Calculated properties

- pyrite-type GeN2: DD-r²SCANH theoretical band gap Eg 4.09 eV
- Zr6N in P-31m: optB88-vdW theoretical band gap Eg 0.00 eV
- TiBaSe3 in P4mm: hybrid DFT (HSE06) theoretical band gap Eg 0.00 eV; vs lab value: TiBaSe3 (P31c): band gap 0.2 eV (lowest absorption edge in polarised infrared transmission)
- Cd3Zn3Te5Se in Cm, on the lattice of Pb3Zn3Te5Se: SCAN0 theoretical band gap Eg 2.14 eV
- Ga2InP3 in Cmc2_1: B1WC theoretical band gap Eg 2.06 eV
- Ca3Bi2 in P-3m1: hybrid DFT (HSE06) theoretical band gap Eg 0.83 eV
- Sc3GaN4 in Cmmm, -1% biaxial strain in the (010) plane: hybrid DFT (HSE06) theoretical band gap Eg 1.57 eV
- BaPdO3 in Pm-3m: hybrid DFT (HSE06) theoretical band gap Eg 0.00 eV
- NaPtPS4 in I4/mcm: DFT (PBEsol) theoretical band gap Eg 1.39 eV
- AuAgRh4La4 in C2/m: HISS theoretical band gap Eg 0.00 eV
- AuKCl2 in C2/m: DSH theoretical band gap Eg 7.62 eV
- AlInMg in Imma: AM05 theoretical band gap Eg 0.00 eV